ordered Ge0.25Si0.75O2 [Cmmm, No. 65], under biaxial strain of -0.8% in the (001) plane by PBEsol (remark: without LO-TO splitting) => top zone-centre optical mode 916 1/cm
hexagonal cadmium telluride by r2SCAN+SOC (remark: without LO-TO splitting) => top zone-centre optical mode 142 1/cm [lab value: CdTe (F-43m): highest zone-centre phonon = 141 cm⁻¹ (Raman scattering)]
Ba2YNbO6 [Fm-3m], on the lattice of Ba2ScNbO6 by PET-OMat-S (machine-learned potential) (remark: without LO-TO splitting) => top zone-centre optical mode 861 1/cm [lab value: unstrained Ba2YNbO6 (Fm-3m): highest zone-centre phonon = 806 cm⁻¹ (powder, Raman)]
SrCaHf2O6 [Imm2] by SevenNet-l3i5 (machine-learned potential) (remark: without LO-TO splitting) => top zone-centre optical mode 785 1/cm
ScN [P63mc], on the lattice of InN by r²SCAN (remark: without LO-TO splitting) => top zone-centre optical mode 537 1/cm [lab value: ScN (Fm-3m): highest zone-centre phonon = 340.7 cm⁻¹ (film, spectroscopic ellipsometry)]
ordered In0.5Ga0.5N [R3m, No. 160] by PBEsol (remark: without LO-TO splitting) => top zone-centre optical mode 648 1/cm
cesium tin(IV) iodide double perovskite by PBE (remark: without LO-TO splitting) => top zone-centre optical mode 150 1/cm
purple plague (AuAl2) [Fm-3m, No. 225], +0.75% [001] uniaxial strain by PET-OMat-S (machine-learned potential) (remark: without LO-TO splitting) => top zone-centre optical mode 235 1/cm
LiSbTe2 [P-3m1], -3% uniaxial strain along [0001], other dimensions held by PBEsol (remark: without LO-TO splitting) => top zone-centre optical mode 267 1/cm
B2AsSb [P3m1, No. 156], under biaxial strain of -1.6% in the (0001) plane by PET-OMAD-S (machine-learned potential) (remark: without LO-TO splitting) => top zone-centre optical mode 662 1/cm
Lu2GaAlO6 [C2/m] by MACE-MPA-0 (machine-learned potential) (remark: without LO-TO splitting) => top zone-centre optical mode 725 1/cm
LiH2OCl [Cmcm, No. 63], under biaxial strain of +1.5% in the (100) plane by PBE (remark: without LO-TO splitting) => top zone-centre optical mode 3391 1/cm